r²SCAN gives IrCuZnAl (I$\bar{4}$m2) (remark: without LO-TO splitting) an ω$_{max}$(Γ) of 304 cm⁻¹.
r²SCAN predicts that Ag$_2$HfCl$_6$ (R$\bar{3}$) has a theoretical band gap of 3.44 eV.
r2SCAN+D3(BJ)-ATM predicts that Rb$_3$ScAl$_2$Sb$_3$H$_3$ (R3) (remark: doubtful) has a harmonic average of the effective mass of holes over crystal directions of 1.119 mₑ.
PET-OMat-S+D3(BJ) (machine-learned potential) gives Ca$_4$AsPO (I4mm) a bulk modulus B$_0$ of 63 GPa.
GGA-PBEsol predicts that In$_2$Ga$_3$P$_4$Sb (R3m) (under biaxial strain of +1.6% in the (0001) plane) has a theoretical band gap of 0.00 eV.
r²SCAN predicts that beta-gallium sesquioxide (C2/m) (under biaxial strain of +2% in the (001) plane, other dimensions fixed) (remark: without LO-TO splitting) has an ω$_{max}$(Γ) of 733 cm⁻¹. In experiments on Ga2O3 (C2/m), the highest zone-centre phonon is 767 cm⁻¹ (at room temperature, by Raman scattering, on a single crystal).
GGA-PBEsol gives Ga$_3$AlBP$_5$ (R3m) a cell volume per atom of 18.5 Å³/atom.
r²SCAN gives BaCaNi (P2$_1$/m) (uniaxially strained by +1% along [100]) a cell volume per atom of 35.4 Å³/atom.